Calculated properties

We ran PET-MAD-S 1.6+D3(BJ) (machine-learned potential) on CsKSeF6 (P312) and found that its volume is 22.1 Å3/atom. We ran PET-OMat-S+D3(BJ) (machine-learned potential) on CsK3H4 (I4/mmm) and found that its volume is 24.6 Å3/atom. We ran PET-OMAD-S (machine-learned potential) on Ti6AgSb2 (P-62m) and found that its volume is 17.9 Å3/atom. When Si (Ia-3) is calculated with GFN1-xTB (tight binding), the volume is 20.2 Å3/atom. Experimentally, Si (Ia-3) has a volume of 18.26 Å³/atom (diffraction). When MgSeO4 (Cmcm) is calculated with PBEsol, the volume is 12.2 Å3/atom. We ran PET-OMat-S+D3(BJ) (machine-learned potential) on Al3AsSb2 (I-4m2) (+1.5% [001] uniaxial strain) and found that its volume is 27.0 Å3/atom. When Ag3Cu (Pm-3m) is calculated with r2SCAN+D3(BJ), the volume is 15.5 Å3/atom. When Ag2GeTe3 (Cmc21) is calculated with PBE0, the volume is 31.5 Å3/atom. We ran PBEsol on NiAs-type AlP (2 GPa) and found that its volume is 15.6 Å3/atom. We ran r2SCAN on Cu2ZnBr4 (P-42m) (3 GPa) and found that its volume is 23.2 Å3/atom. When LaAl (Pm-3m) is calculated with GAM, the volume is 25.7 Å3/atom. When Mg3NbSbO8 (R3m) is calculated with r2SCAN, the volume is 11.9 Å3/atom. When CuSnS3 (R-3) is calculated with rVV10, the volume is 21.7 Å3/atom. When Nb3C (Immm) is calculated with r2SCAN+rVV10, the volume is 15.4 Å3/atom. When MgZn2O3 (Cmc2_1) is calculated with PBEsol, the volume is 11.8 Å3/atom. When Cu3In (I4/mmm) is calculated with PET-MAD-S 1.6 (machine-learned potential), the volume is 13.8 Å3/atom. When LaAu5 (P6/mmm) is calculated with PBEsol, the volume is 20.5 Å3/atom. When WOF3 (Cmcm) is calculated with optB88-vdW, the volume is 12.7 Å3/atom. We ran HSE06 on ScHf2NbO8 (I-4) and found that its volume is 10.9 Å3/atom. When ZnVN2 (R-3m) is calculated with HSE06, the volume is 9.1 Å3/atom. We ran PET-OMAD-S (machine-learned potential) on ZrSi2O6 (P-31m) and found that its volume is 9.4 Å3/atom. We ran PBEsol on ZrTiZnGa (I-4m2) and found that its volume is 16.5 Å3/atom. We ran HSE06 on Al5Sb3O3 (Pmm2) and found that its volume is 22.6 Å3/atom. We ran PET-OMat-S (machine-learned potential) on TiMoRu3Co3 (P4mm) and found that its volume is 12.9 Å3/atom. When BaCdAu2Ga (I-4m2) is calculated with r2SCAN, the volume is 24.6 Å3/atom. We ran SG4 on Cu2GeS3 (Imm2) and found that its volume is 17.9 Å3/atom. We ran LDA on Mg2CdHgS2Se2 (Pmm2) ((010) plane strained biaxially by +1.5%) and found that its volume is 25.1 Å3/atom. We ran LDA on MgPd2Zn3 (P6/mmm) and found that its volume is 15.1 Å3/atom. We ran optB88-vdW on Cs2H2FBr3 (Fmm2) and found that its volume is 29.4 Å3/atom. When Zr3SSe3Te2 (P3m1) is calculated with rVV10, the volume is 27.3 Å3/atom. When MgCd2S3 (P-3m1) (-1% biaxial strain in the (0001) plane) is calculated with r2SCAN+D4, the volume is 19.0 Å3/atom. When Sc7Ti (P-6m2) is calculated with PBEsol, the volume is 22.6 Å3/atom.